First-principles data

Compound  Space group  System  Functional  Remark  Result  observed
AgInS2  Pmn21  -  BEEF-vdW  doubtful: it includes the strain energy of another functional's geometry  formation energy from the elements -0.4 eV atom⁻¹  -
Pd2AuSe3  P-3m1  Bi substituting for Au, 1 in 6  HISS  -  density of electronic states g(E) within roughly 0.4 eV on either side of the Fermi level 0.107 states/eV per atom  -
Ba3Au  -  (11-20)-cut slab, thickness ~14 Å, Pd replacing the outermost Au atoms  r2SCAN  -  work function φ 2.3 eV  -
Li2PtAl  F-43m  (110) surface plane, 8.5 Å thin film  HSE06  -  work function φ 3.9 eV  -
FeGaAl  I4mm  -  r2SCAN  doubtful: the gap is so narrow that the bands may be inverted  mh* (harmonic average over directions) 0.238 m0  -
MnPd9Au2  P4/mmm  Zn substituting for Au, 1 in 4  r2SCAN  -  energy of substitution -1.0 eV  -
Ba2PdS  Imma  -  r2SCAN  -  calculated bandgap 0.5 eV  -
Mg2Au2Ag  P4/mbm  (101) surface, 11.9 Å film  HSE06  -  density of electronic states g(E) within roughly 0.2 eV on either side of the Fermi level 0.283 states/eV per atom  -
Ge2Si5C5Sn2  R3m  neutral Ge-on-Sn antisite (site 1 of 2), 42-atom cell  GFN1-xTB (tight binding)  -  density of electronic states g(E) within roughly 0.4 eV on either side of the Fermi level 0.127 states/eV per atom  -
ScOI  -  Br atom occupying an I lattice site (2-fold site) in a sheet, 25% Br doping  TASK  doubtful  ionization energy 6.2 eV  -
TiPt6In  P4/mmm  neutral N interstitial, 32-atom cell  r2SCAN  -  density of electronic states g(E) within roughly 0.4 eV on either side of the Fermi level 0.462 states/eV per atom  -
Co8Fe5RuNi2  Fmm2  -  PBEsol+DMFT  -  maximum long-time d-shell magnetic moment in the paramagnetic phase 1.890 Bohr magnetons; largest instantaneous d-electron local moment 2.419 Bohr magnetons  -
RhCu2Al3  P4/mmm  (101) surface plane, 11.4 Å thin film  HSE06  doubtful: it includes the strain energy of another functional's geometry  surface energy per unit area 1.6 J/m^2  -
Rb3KIn4Sb4H4  R3m  -  r2SCAN  doubtful  mh* (harmonic average over directions) 0.158 m0  -
Pd5HgSe  P4/mmm  neutral Pd interstitial, 28 atoms/cell  HSEsol  -  density of electronic states g(E) within roughly 0.4 eV on either side of the Fermi level 0.340 states/eV per atom  -
Mg3Bi2  R-3c  -  PET-MAD-S 1.6 (machine-learned potential)  -  elastic modulus C44 12.60 GPa; isotropic Poisson ratio (VRH) 0.281; vL (polycrystal) 3.107 km s⁻¹; vt (polycrystal) 1.714 km s⁻¹; Debye temperature ΘD from the average sound velocity 185.2 K  Mg3Bi2 (P-3m1): longitudinal speed of sound 3.12 km/s (polycrystal, resonant ultrasound spectroscopy), transverse speed of sound 1.52 km/s, Debye temperature 175 K (single crystal, calorimetric, T^3 term of low-temperature heat capacity)
Nb5Pt  P-1  -  SevenNet-0 (machine-learned potential)  -  bulk modulus B0 189 GPa  -
V15Rh  Pm-3m  neutral missing vanadium atom (site 3 of 4), supercell of 32 atoms, under vanadium-rich conditions  r2SCAN  -  formation energy 2.9 eV  -
LiSn3BiTe5  R3m  -  PET-OMAD-S (machine-learned potential)  -  formation energy from the elements -0.4 eV atom⁻¹  -
Ni5In3Sn2  Cmcm  (110) surface plane, 7.9 Å thin film  r2SCAN  -  density of electronic states g(E) within roughly 0.2 eV on either side of the Fermi level 0.559 states/eV per atom  -
SrFeRhAs2  I-4m2  (100) surface plane, 4.0 Å thin film  PBEsol  -  work function φ 4.6 eV  -
TaV2Ni  Ama2  -  PBEsol  -  atomic volume 14 Å³/atom  -
cubic pyrochlore Ca2Ta2O7  -  Pd atom occupying a Ca lattice site, substituted fraction x = 1/8  HSE06  -  energy of substitution 6.7 eV  -
RuIrCo2Zn12  Fmm2  -  HSE06  -  formation energy from the elements 0.0 eV atom⁻¹  -
Pd14CuBi  Amm2  neutral Cu antisite on the Pd site (site 6 of 7), 32 atoms/cell  HSE06  -  density of electronic states g(E) within roughly 0.4 eV on either side of the Fermi level 0.891 states/eV per atom  -
ScSCl  Pmmn  sheet, 1 layer  rev-vdW-DF2  doubtful  electron effective mass 1.09 m0  -
VNi2Al  P4/mmm  Pd atom occupying a Ni lattice site, substituted fraction x = 1/16  r2SCAN+rVV10  -  density of electronic states g(E) within roughly 0.4 eV on either side of the Fermi level 0.849 states/eV per atom  -
BaPbSn2O6  Pmm2  neutral Ba interstitial, 40-atom cell  r2SCAN+D3(BJ)  -  calculated widest DOS gap near the Fermi level EF 1.162 eV; calculated HOMO-LUMO energy gap ΔEHL 0.000 eV  -
NbNi2Sn  Fm-3m  (110) surface plane, 8.7 Å thin film  HSE12s  -  density of electronic states g(E) within roughly 0.2 eV on either side of the Fermi level 0.429 states/eV per atom  -
Ga2Al2PSb3  Cm  -  PET-MAD-S 1.6 (machine-learned potential)  -  formation energy from the elements -0.3 eV atom⁻¹  -
Ba2TiNbO6  P4/mmm  neutral Ti interstitial, 30-atom cell, from the pure elements  r2SCAN  doubtful: two programs disagree under PBEsol  formation energy 5.2 eV  -
Hf2AlN MAX phase  -  (11-20) surface plane, 7.9 Å thin film  r2SCAN  -  surface energy per unit area 2.2 J/m^2  -